First-principles data

Crystal	Space group	System	Theory	Remark	Result	experimental value
monoclinic AgO8ScSe2	#12	-	GW (G0W0@r2SCAN)	-	calculated minimum direct band gap 5.62 eV; calculated band gap with SOC 5.30 eV; calculated minimum direct band gap with spin-orbit coupling 5.56 eV	-
orthorhombic LaO3Sc	-	-	GW (G0W0@r2SCAN)	-	calculated minimum direct band gap 6.43 eV; calculated band gap with SOC 6.42 eV; calculated minimum direct band gap with spin-orbit coupling 6.42 eV	band gap = 6.0 eV (onset of optical conductivity)
BaAg2SnSe4	I222	-	GW (G0W0@r2SCAN)	-	calculated minimum direct band gap 1.50 eV; calculated band gap with SOC 1.16 eV; calculated minimum direct band gap with spin-orbit coupling 1.51 eV	band gap = 1.42 eV (298 K, diffuse reflectance)
rhombohedral BaF6Ti	#166	-	GW (G0W0@r2SCAN)	-	calculated minimum direct band gap 8.61 eV; calculated band gap with SOC 8.49 eV; calculated minimum direct band gap with spin-orbit coupling 8.61 eV	-
orthorhombic HgO4Zn3	#31	-	GW (G0W0@HSE06)	-	calculated minimum direct band gap 2.09 eV; calculated band gap with SOC 2.07 eV; calculated minimum direct band gap with spin-orbit coupling 2.07 eV	-
AgCl6Cs2In double perovskite	-	structure from r2SCAN with the rVV10 vdW correction	G0W0@PBE	-	calculated minimum direct band gap 3.01 eV	-
monoclinic MgNi2O4	#12	-	r2SCAN+U	-	calculated minimum direct band gap 0.41 eV	-
orthorhombic CuSe3ThTl	#63	-	GW (G0W0@r2SCAN)	-	calculated minimum direct band gap 2.70 eV; calculated band gap with SOC 2.52 eV; calculated minimum direct band gap with spin-orbit coupling 2.67 eV	-
CuAlS2	P-4m2	-	GW (G0W0@r2SCAN)	-	calculated minimum direct band gap 2.98 eV; calculated band gap with SOC 2.95 eV; calculated minimum direct band gap with spin-orbit coupling 2.95 eV	CuAlS2 (I-42d): band gap = 3.49 eV (300 K, optical); CuAlS2 (chalcopyrite, I-42d): band gap = 3.46 eV
BiCuOSe	P4/nmm	on the r2SCAN structure	G0W0@HSE06	-	calculated minimum direct band gap 1.37 eV	-
monoclinic H2O7Ti3	#12	structure from r2SCAN with the rVV10 vdW correction	G0W0@r2SCAN	-	calculated minimum direct band gap 5.06 eV	H2O7Ti3 (layered trititanate, C2/m): band gap = 3.65 eV (nanostructure, UV-vis diffuse reflectance)
BaSmCuS3	Cmcm	-	GW (G0W0@r2SCAN)	4f levels left out	calculated minimum direct band gap 2.57 eV	-
Cu2ZnSnS4	P-42c	-	GW (G0W0@r2SCAN)	-	calculated minimum direct band gap 1.17 eV; calculated band gap with SOC 1.16 eV; calculated minimum direct band gap with spin-orbit coupling 1.16 eV	-
orthorhombic Cu2S4SiZn	#31	geometry: r2SCAN	G0W0@r2SCAN	-	calculated minimum direct band gap 2.76 eV	smallest direct gap = 3.39 eV (wurtz-stannite, single crystal, E perpendicular to c, extrapolated to 0 K, piezoreflectance)
monoclinic CeCr2O8Tl	#12	-	HSE06	-	calculated minimum direct band gap 1.96 eV	-
triclinic Cr4CsSe8V	#2	-	HSE06	-	calculated minimum direct band gap 1.16 eV	-